Computed values

CHGNet 0.3.0 (machine-learned potential) run on Fe5Si3 in P63/mcm, +1% biaxial strain in the (0001) plane finished: volume = 11.2 Å³/atom [experiment: unstrained Fe5Si3 (P63/mcm): volume 11.58 Å³/atom (diffraction)]
DFT-r2SCAN run on tetragonal AuTe2Tl in I-4m2, tetragonal finished: volume = 30.6 Å³/atom
MACE-MPA-0 (machine-learned potential) run on KFeSe2 in C2/c (remark: doubtful: it relaxed to a cell whose proportions differ from the given one's by over 8%) finished: volume = 27.0 Å³/atom
GFN1-xTB (tight binding) run on rhombohedral CSi6 in R3m, rhombohedral finished: volume = 18.9 Å³/atom
PET-MAD-S 1.6 (machine-learned potential) run on CuAu-I ordered In0.5Ga0.5As in P-4m2, tetragonal, (001) in-plane biaxial strain of +1.5% finished: volume = 25.9 Å³/atom
DFT-r2SCAN run on Li4Co3OF8 in Cm, +2% biaxial strain in the (100) plane finished: volume = 9.6 Å³/atom
PBE+D3 run on rhombohedral BiSbTe3 in R3m, rhombohedral finished: volume = 33.2 Å³/atom
DFT-r2SCAN run on Ag in Fm-3m finished: volume = 17.3 Å³/atom [experiment: volume 17.06 Å³/atom (diffraction)]
MACE-MPA-0 (machine-learned potential) run on orthorhombic KO6ScSn2 in Pmm2, orthorhombic finished: volume = 14.0 Å³/atom
rev-vdW-DF2 run on SnReSe4 in P2/m finished: volume = 23.2 Å³/atom
DFT-PBEsol run on trigonal Al2CuLi in P-3m1, trigonal finished: volume = 18.6 Å³/atom
SevenNet-l3i5 (machine-learned potential) run on V2InC in P63/mmc, +1.5% biaxial strain in the (0001) plane finished: volume = 13.7 Å³/atom
DFT-PBEsol run on monoclinic O4SiTi in P2, monoclinic, (001) in-plane biaxial strain of -1.5% finished: volume = 15.5 Å³/atom
MACE-MPA-0 (machine-learned potential) run on cubic BaO3Ti, (001) in-plane biaxial strain of +1.6% finished: volume = 13.4 Å³/atom [experiment: unstrained BaO3Ti (Pm-3m): volume 12.86 Å³/atom (diffraction)]
vdW-DF2 run on orthorhombic B7N8Sb in Amm2, orthorhombic finished: volume = 11.3 Å³/atom
MACE-MPA-0 (machine-learned potential) run on orthorhombic ordered In0.5Al0.5N in Pmn2_1, orthorhombic, pressurized to 3 GPa finished: volume = 12.8 Å³/atom